formula & symmetry & system & method & remark & highest optical phonon frequency at Γ [cm^-1] & lab value \\
\hline
r-BN & R3m & - & LDA & without LO-TO splitting & 1418 & highest zone-centre phonon = 1366 cm⁻¹ (rhombohedral, ABC stacking, powder, Raman spectroscopy) \\
AgF6Mn & R-3, No. 148 & same cell size and shape as ReAgF6 & r2SCAN & doubtful; without LO-TO splitting & 577 & - \\